Y3NiAlS7 (P63) (-1% biaxial strain in the (0001) plane) was studied in GGA-PBE (remark: not the ground state), where its lattice parameter along the a axis equals 9.475 angstrom, its ρ equals 3.987 g/cm3 and its mean nearest-neighbour (NN) spacing equals 2.425 angstrom. Within GGA-PBE, YSc2In2N5 (R-3m) (-0.5% biaxial strain in the (0001) plane) is found to have a lattice parameter along the a axis of 3.314 angstrom, a length of lattice vector c of 39.93 angstrom, a ρ of 6.274 g/cm3, a mean nearest-neighbour (NN) spacing of 2.318 angstrom, a minimum distance from N to its nearest neighbors of 2.276 angstrom and a longest N bond length in the first coordination shell of 2.364 angstrom. Within rev-vdW-DF2, an ultrathin sheet of GeBiSbSe4 is found to have a lattice parameter along the a axis of 4.029 angstrom, a mean nearest-neighbour (NN) spacing of 2.804 angstrom and a distance between the outermost atomic planes of 10.60 angstrom. Within GGA-PBEsol, L12 TiCo3 (Pm-3m) is found to have a lattice parameter along the a axis of 3.543 angstrom, a ρ of 8.392 g/cm3 and a mean nearest-neighbour (NN) spacing of 2.505 angstrom. In the lab, TiCo3 (Pm-3m) shows a = 3.614 Å (diffraction). GeSiCSn (Pmm2) (at 4 GPa) was studied in r²SCAN, where its lattice parameter along the a axis equals 3.214 angstrom, its unit-cell edge length b equals 3.915 angstrom, its length of lattice vector c equals 5.498 angstrom, its ρ equals 5.554 g/cm3, its mean nearest-neighbour (NN) spacing equals 2.094 angstrom and its minimum distance from C to its nearest neighbors equals 1.889 angstrom. MgZn3O4 (Cm) was studied in GGA-PBE, where its lattice parameter along the a axis equals 11.96 angstrom, its unit-cell edge length b equals 3.293 angstrom, its length of lattice vector c equals 5.679 angstrom, its ρ equals 4.801 g/cm3, its mean nearest-neighbour (NN) spacing equals 1.993 angstrom and its β (conventional cell) equals 118.3 degrees. Within GGA-PBEsol, SnGeO4 (Cmmm) is found to have a lattice parameter along the a axis of 6.450 angstrom, a unit-cell edge length b of 6.562 angstrom, a length of lattice vector c of 3.060 angstrom, a ρ of 6.547 g/cm3, a mean nearest-neighbour (NN) spacing of 1.929 angstrom and a minimum distance from Ge to its nearest neighbors of 1.883 angstrom. Within GGA-PBE, MnFeNi (Cm) (+0.75% uniaxial strain along [010]) is found to have a lattice parameter along the a axis of 4.322 angstrom, a unit-cell edge length b of 2.520 angstrom, a length of lattice vector c of 6.092 angstrom, a ρ of 8.482 g/cm3, a mean nearest-neighbour (NN) spacing of 2.452 angstrom and a minimum distance from Fe to its nearest neighbors of 2.433 angstrom. Within PBE+U, Ag2CoP2O7 (C2/c) is found to have a lattice parameter along the a axis of 16.94 angstrom, a unit-cell edge length b of 5.053 angstrom, a length of lattice vector c of 9.122 angstrom and a β (conventional cell) of 116.1 degrees. WMoN2 (P3m1) was studied in GGA-PBE, where its lattice parameter along the a axis equals 2.935 angstrom, its length of lattice vector c equals 6.352 angstrom, its ρ equals 10.78 g/cm3, its mean nearest-neighbour (NN) spacing equals 1.993 angstrom, its minimum distance from W to its nearest neighbors equals 1.986 angstrom and its longest W bond length in the first coordination shell equals 2.078 angstrom. Within LDA, MgBi2TiO6 (R3) (+1.6% biaxial strain in the (0001) plane) is found to have a lattice parameter along the a axis of 5.611 angstrom, a length of lattice vector c of 13.48 angstrom, a ρ of 7.941 g/cm3, a mean nearest-neighbour (NN) spacing of 2.032 angstrom, a minimum distance from O to its nearest neighbors of 1.890 angstrom and a longest O bond length in the first coordination shell of 2.404 angstrom. Within r²SCAN, AgGaSeTe (Cm) is found to have a lattice parameter along the a axis of 11.81 angstrom, a unit-cell edge length b of 3.946 angstrom, a length of lattice vector c of 4.208 angstrom, a ρ of 6.809 g/cm3, a mean nearest-neighbour (NN) spacing of 2.624 angstrom and a β (conventional cell) of 107.2 degrees. Within GGA-PBE, CuZnS2 (P-4m2) is found to have a lattice parameter along the a axis of 3.738 angstrom, a length of lattice vector c of 5.446 angstrom, a ρ of 4.212 g/cm3 and a mean nearest-neighbour (NN) spacing of 2.301 angstrom. Within GGA-PBEsol, LiFe6SnGe3 (R3m) (-1.6% biaxial strain in the (0001) plane) is found to have a lattice parameter along the a axis of 4.972 angstrom, a length of lattice vector c of 19.69 angstrom, a ρ of 8.018 g/cm3, a mean nearest-neighbour (NN) spacing of 2.435 angstrom, a minimum distance from Fe to its nearest neighbors of 2.411 angstrom and a longest Fe bond length in the first coordination shell of 3.084 angstrom. Within GGA-PBE, CuAu-ordered AlGaAs2 (P-4m2) (+1.5% biaxial strain in the (110) plane) is found to have a lattice parameter along the a axis of 4.065 angstrom, a length of lattice vector c of 5.822 angstrom, a ρ of 4.258 g/cm3, a mean nearest-neighbour (NN) spacing of 2.497 angstrom, a minimum distance from Ga to its nearest neighbors of 2.505 angstrom and a longest Ga bond length in the first coordination shell of 2.505 angstrom. Within PBE+D3(BJ), 1T-PtSe2 (-0.75% biaxial strain in the (0001) plane) is found to have a lattice parameter along the a axis of 3.744 angstrom, a length of lattice vector c of 4.872 angstrom, a ρ of 9.914 g/cm3, a mean nearest-neighbour (NN) spacing of 2.520 angstrom, a minimum distance from Pt to its nearest neighbors of 2.520 angstrom and a longest Pt bond length in the first coordination shell of 2.520 angstrom. When unstrained PtSe2 (P-3m1) is measured, the density is 9.53 g/cm³. When unstrained PtSe2 (trigonal, C6, P-3m1) is measured, a = 3.724, c = 5.062 Å.